Simulation summary

crystal, space group, system, method, remark, result, measured
orthorhombic LaPt2GeSi, Pmm2, -, DFT-PBEsol, -, mean atomic volume 18.5 Å³/atom, -
FeRuNi2, Fm-3m, -, DFT-PBE, not the ground state; doubtful, ρ 9.433 g cm⁻³; mean nearest-neighbor separation 2.503 Å; a 5.780 Å; mean distance between the ruthenium site and the 8 closest atoms 2.503 Å, -
Ru2CoNiSi8, P4mm, at 6 GPa, PET-OMat-S (machine-learned potential), -, mean atomic volume 13.6 Å³/atom, -
trigonal ZrSnS4, P3m1, -, DFT-HSE06, -, theoretical E_gap 1.70 eV, -
monoclinic ordered Ge0.25Sn0.75, C2/m, pressure: 2 GPa, DFT-PBEsol, -, "near-Fermi-level density of states (DOS, window half-width ≈ 0.2 eV) 0.069 states/eV per atom", -
trigonal Hf3VS8, P-3m1, (0001) in-plane biaxial strain of -2%, rVV10, -, maximum site-projected spin moment 1.024 Bohr magnetons; E_strain 8.472 meV atom⁻¹; mean in-plane stress (negative in compression) -3.311 GPa, -
KLaCr2O6, P4/mmm, at 8 GPa, DFT-HSE06, -, maximum site-projected spin moment 1.721 Bohr magnetons, -
orthorhombic YScIn2N4, Pmm2, +1.6% [100] uniaxial strain, optB86b-vdW, -, theoretical lowest direct bandgap 1.353 eV, -
FeNi2O3, P-3m1, -0.8% biaxial strain in the (10-10) plane, SevenNet-l3i5 (machine-learned potential), not the ground state, E_strain 1.213 meV atom⁻¹; mean in-plane stress (negative in compression) -2.503 GPa, -
hexagonal Ru2Si, P6_3/mmc, pressure: 3 GPa, DFT-PBE, -, "near-Fermi-level density of states (DOS, window half-width ≈ 0.2 eV) 1.299 states/eV per atom; near-EF spin polarization -10.02 %; maximum site-projected spin moment 0.351 Bohr magnetons", -
trigonal EuSnN2, P3m1, (0001) in-plane biaxial strain of -0.8%, DFT-PBE, -, net magnetic moment μ 1.66 μB/atom, -
orthorhombic manganese, Fmmm, -, DFT-r2SCAN, -, net magnetic moment μ 0.00 μB/atom, -
cubic SrTiO3, Pm-3m, -, DFT-r2SCAN, -, average electron effective mass 0.60 m₀, "electron mass = 1.5 mₑ (a cyclotron mass, at a low temperature, by quantum oscillations, on electron-doped single crystals)"
rock salt titanium carbide, -, pressure: 2.5 GPa, DFT-PBEsol, without LO-TO splitting, highest Γ-point phonon frequency 550 1/cm, -
hexagonal TiMo2C3, P-6m2, -, DFT-r2SCAN, -, "near-Fermi-level density of states (DOS, window half-width ≈ 0.4 eV) 0.404 states/eV per atom", -
tetragonal Re3Mn3In2C2, P-4m2, (001) in-plane biaxial strain of -1.5%, DFT-PBEsol, not the ground state, out-of-plane strain normal to (001) 0.878 %, -
tetragonal scandium niobate, P-4m2, pressure: 15 GPa, DFT-PBEsol, -, theoretical lowest direct bandgap 2.232 eV, "ScNbO4 (monoclinic wolframite-type, P2/c) at ambient pressure: band gap = 4.8 eV (powder, UV-vis diffuse reflectance)"
tetragonal ordered Hg0.2Cd0.8Te, I-4, -, Stillinger-Weber (force field), -, bulk modulus B0 43 GPa, -
monoclinic Ge2BiSb3S8, Cm, -, vdW-DF2, -, mean atomic volume 27.9 Å³/atom, -
trigonal ordered Hg0.5Zn0.5S, P3m1, -, DFT-PBEsol, -, ρ 6.171 g cm⁻³; mean nearest-neighbor separation 2.378 Å; a 3.948 Å; c-axis length 6.579 Å; mean distance between the sulfur site and the 4 closest atoms 2.440 Å, -
titanium dioxide-II, -, -, SCAN, doubtful: it includes the strain energy of another functional's geometry, ΔEf -3.39 eV per atom, TiO2 (phase not stated): formation enthalpy = -938.7 kJ/mol (298 K)
monoclinic ordered ThNBr0.5Cl0.5, P2_1/m, -, DFT-r2SCAN, -, average electron effective mass 0.71 m₀, -
hexagonal cesium manganese iodide, P6_3/mmc, "+2.4% shear, axes [1-100] and [0001]", DFT-PBE, -, maximum site-projected spin moment 4.224 Bohr magnetons; E_strain 0.067 meV atom⁻¹; shear stress 0.020 GPa, "unstrained CsMnI3 (P63/mmc): ordered moment = 3.7 μB (powder, for Mn, neutron diffraction)"
Ba2ZrTiO6, P4/mmm, -, DFT-PBEsol, -, mean atomic volume 13.6 Å³/atom, -
trigonal ordered In0.5Ga0.375Al0.125N, P3m1, -, MACE-MPA-0 (machine-learned potential), -, stiffness matrix element C44 52.16 GPa; Poisson's ratio (Hill) 0.290; Vickers hardness HV from an empirical formula 9.299 GPa; vL (polycrystal) 5.843 km s⁻¹; aggregate shear-wave velocity VS 3.180 km s⁻¹; ΘD (elastic) 440.7 K, -
tetragonal Mg2YSbO2, I4/mmm, pressure: 4 GPa, DFT-r2SCAN, -, "near-Fermi-level density of states (DOS, window half-width ≈ 0.2 eV) 0.019 states/eV per atom", -
orthorhombic BAl3Sb4, Pmm2, pressure: 4.5 GPa, optB88-vdW, -, "near-Fermi-level density of states (DOS, window half-width ≈ 0.2 eV) 0.354 states/eV per atom", -
trigonal CrNbN2, P3m1, -, DFT-PBE, -, ρ 6.076 g cm⁻³; mean nearest-neighbor separation 1.930 Å; a 3.156 Å; c-axis length 5.478 Å; mean distance between the chromium site and the 4 closest atoms 1.891 Å, -
orthorhombic InSbTe4, Cmmm, -, DFT-PBEsol, -, theoretical E_gap 0.00 eV, -
SiGe7, Cm, +1% biaxial strain in the (010) plane, DFT-PBE, -, "near-Fermi-level density of states (DOS, window half-width ≈ 0.2 eV) 0.028 states/eV per atom; E_strain 2.135 meV atom⁻¹; mean in-plane stress (negative in compression) 1.461 GPa", -
monoclinic Mg10TlIn, C2, (001) in-plane biaxial strain of -2.4%, DFT-PBEsol, -, mean atomic volume 22.0 Å³/atom, -
trigonal ordered CdS0.5Se0.5, P3m1, -, DFT (LDA), -, stiffness matrix element C33 103.4 GPa; stiffness matrix element C44 12.46 GPa, -